First-principles data

formula; space group; functional; result; measured
tetragonal TlInTe2; I4/mcm; DFT-r2SCAN; "longitudinal speed of sound 2.39 km/s; Debye temperature 138 K"; Debye temperature = 148 K (TlSe type)
Na; Im-3m; vdW-DF2; "isotropic shear modulus 2.65 GPa; isotropic Young's modulus 7.16 GPa; isotropic Poisson's ratio 0.354; elastic constant C11 9.0 GPa; elastic constant C12 7.8 GPa; elastic constant C13 7.8 GPa"; shear modulus = 2.52 GPa (bcc), Young's modulus = 6.8 GPa (bcc), Poisson's ratio = 0.361 (Voigt-Reuss-Hill average of measured elastic constants), C11 = 7 GPa (single crystal, 300 K), C12 = 6.22 GPa (single crystal, 299 K, low reliability)